Simulation summary

LiBaP [P6₃/mmc] by HSEsol => volume 24.8 Å³ per atom
CrRuO₄ [P2₁/c] by r²SCAN => volume 10.2 Å³ per atom
Zr₂As₂Te [P3̄m1] by r2SCAN+rVV10 => volume 23.3 Å³ per atom
Zr3CoZn [P4/mmm] by r²SCAN => volume 18.7 Å³ per atom
Ni₅B₃ [C2/m] by r²SCAN => volume 8.5 Å³ per atom
YAuF₆ [C2/c] by r²SCAN => volume 14.6 Å³ per atom
Zr₂PtSb₄ [P2₁/m] by r2SCAN+rVV10 => volume 22.8 Å³ per atom
blossite (copper pyrovanadate) by r2SCAN+U => volume 12.8 Å³ per atom [lab value: volume 12.67 Å³/atom (diffraction)]
NaLaMgWO₆ [F4̄3m] by r²SCAN => volume 12.0 Å³ per atom [lab value: NaLaMgWO6 (C2/m): volume 12.05 Å³/atom (diffraction)]
ThCoC [P4₂/mmc] by r²SCAN => volume 16.6 Å³ per atom
NaLi3Fe4Mo4O20 [Cm] by r2SCAN+U => volume 13.3 Å³ per atom
CuMoO₃ [P6̄m2] by r²SCAN => volume 15.7 Å³ per atom
MnAlSi [P4/nmm], NM calculation by r²SCAN => volume 11.9 Å³ per atom
Sr₂Ge₂Si [Cmmm] by r²SCAN => volume 27.9 Å³ per atom
Ba₃Sb₂P₄ [P2₁] by r²SCAN => volume 31.0 Å³ per atom
Ba₃IrO₅ [P4bm] by r²SCAN => volume 18.3 Å³ per atom